With r2SCAN+SOC, we obtain for tetragonal Mg2La2Pd (I4/mmm, #139) (-1.5% biaxial strain parallel to (001)) a volume of 27 Å³/atom. With MACE-MPA-0 (machine-learned potential), we obtain for rhombohedral Mg2Cd3S4Se (R3m, #160) (-0.75% biaxial strain parallel to (10-10)) a volume of 26 Å³/atom. With rMS-RPBEl, we obtain for tetragonal TiCoAuGa (I-4m2, #119) (pressure: 4 GPa) a volume of 14 Å³/atom. Calculations on trigonal Mg2SeTe (P3m1, #156) with r²SCAN yield a volume of 30 Å³/atom. With revTPSS, we obtain for SrAlO3 (Pm-3m) a volume of 11 Å³/atom. With HSE06, we obtain for rhombohedral BaPdO3 (R-3, #148) a volume of 15 Å³/atom. With PBEsol, we obtain for TiRuGe (P-62m) a volume of 15 Å³/atom. Calculations on orthorhombic V2TiMoS8 (Pmm2, #25) with r2SCAN+D3(BJ) yield a volume of 18 Å³/atom. With r2SCAN+D4, we obtain for Ga3B4P7 (I-4m2) (-3% biaxial strain in the (100) plane) a volume of 14 Å³/atom. With HSE06, we obtain for La6IrO12 (R-3) a volume of 16 Å³/atom. Calculations on hexagonal HfAu5 (P-62m, #189) with PET-OMat-S (machine-learned potential) yield a volume of 18 Å³/atom. Calculations on rhombohedral Rb3K2AgBiSb (R3m, #160) with PET-OMAD-S+D3(BJ) (machine-learned potential) yield a volume of 36 Å³/atom. With r2SCAN+D3(BJ), we obtain for tetragonal Cd5OTe4 (I-4m2, #119) a volume of 29 Å³/atom. With Stillinger-Weber (force field), we obtain for wurtzite CdSe (P63mc) (-0.8% biaxial strain in the (11-20) plane) a volume of 27 Å³/atom. As measured, unstrained CdSe (P63mc) has a volume of 28.05 Å³/atom (diffraction). With r²SCAN, we obtain for tetragonal Cu2AlBSe4 (I-4, #82) a volume of 19 Å³/atom. With r²SCAN, we obtain for tetragonal RhPdAs (P4/nmm, #129) a volume of 16 Å³/atom. Calculations on B1 zirconium carbide (+2% [111] uniaxial strain) with HSE06 yield a volume of 13 Å³/atom. In experiments on unstrained ZrC (Fm-3m), the volume is 12.98 Å³/atom (298 K, diffraction). Calculations on monoclinic K3NaZn2Se4 (Cm, #8) with PET-MAD-S 1.6 (machine-learned potential) yield a volume of 28 Å³/atom. Calculations on Rb3YI6 (R-3) with PET-OMat-S (machine-learned potential) yield a volume of 53 Å³/atom. Calculations on trigonal HfSSe (P3m1, #156) (+2% biaxial strain parallel to (0001)) with PET-OMAD-S+D3(BJ) (machine-learned potential) yield a volume of 22 Å³/atom. Calculations on rhombohedral Pb2SeTe (R-3m, #166) with GFN1-xTB (tight binding) yield a volume of 28 Å³/atom. With r²SCAN, we obtain for monoclinic In2Ga2AsP2Sb (P2, #3) (pressure: 1.5 GPa) a volume of 25 Å³/atom. Calculations on monoclinic methane (CH4) (C2/c, #15) (pressure: 2 GPa) with HSE06+D3 yield a volume of 7 Å³/atom. With r²SCAN, we obtain for rhombohedral Si4As7N (R3, #146) a volume of 17 Å³/atom. With r²SCAN, we obtain for hexagonal MgSrCu2 (P63/mmc, #194) a volume of 23 Å³/atom. Calculations on cubic Ba2InPO6 (Fm-3m, #225) with LDA yield a volume of 12 Å³/atom. With mBEEF, we obtain for tetragonal Cs2Ca2AsSb (P4mm, #99) a volume of 41 Å³/atom. Calculations on hexagonal Ti4GaB2S (P-6m2, #187) with PBEsol yield a volume of 14 Å³/atom. With LDA, we obtain for tetragonal Mo5W (P4/mmm, #123) a volume of 15 Å³/atom. With LDA, we obtain for tetragonal GeSi3 (P-4m2, #115) a volume of 20 Å³/atom. With PBEsol, we obtain for wolframite-type scandium tantalate (-1% [010] uniaxial strain) a volume of 11 Å³/atom. Calculations on Ga3Al3P2Sb4 (P3m1) with N12 yield a volume of 26 Å³/atom.